With PBEsol+D3(BJ), we obtain for Na2CsBN2 (#139) a bulk modulus of 52 GPa.
Calculations on Cd2La (#191) with PBEsol yield a volume of 25.3 Å³/atom.
With HISS, we obtain for AlB2-type lutetium diboride (#191) a density of states within about 0.4 eV of the Fermi level of 0.205 states/eV per atom.
With PBEsol, we obtain for HfGaInMgO6 (#146) a mean electron mass of 0.33 m_e.
Calculations on BiCa4Te2Br (#139) (at 1.5 GPa) with r²SCAN+D3(BJ)-ATM+SOC yield a computed band gap of 0.93 eV.
Calculations on antimony tribromide (#2) (at 3 GPa) with SevenNet-l3i5+D3(BJ) (machine-learned potential) yield a volume of 29.3 Å³/atom. Measurements on SbBr3 (P212121) at ambient pressure find a volume of 34.39 Å³/atom (diffraction).
Calculations on ordered Hg0.75Zn0.25Te (#38) (at 1 GPa) with r²SCAN+D4 (remark: doubtful: the gap is so narrow that the bands may be crossed or inverted) yield a computed smallest direct gap of 0.017 eV.
Calculations on Ga3AsSb2 (#156) (on the lattice of Al3AsSb2) with rSCAN yield a density of states within about 0.2 eV of the Fermi level of 0.022 states/eV per atom.
With optB88-vdW, we obtain for GaAlSb2 (C2/m) (remark: doubtful: the gap is so narrow that the bands may be crossed or inverted) a computed smallest direct gap of 0.467 eV.
With PBEsol, we obtain for In2Au3Sc2 (#166) an energy of formation of -0.56 eV/atom.
With r²SCAN+D3(BJ), we obtain for Al5InAs3P3 (#156) a volume of 22.3 Å³/atom.
Calculations on In3PSb2 (#156) with HSE06 yield a computed band gap of 0.00 eV.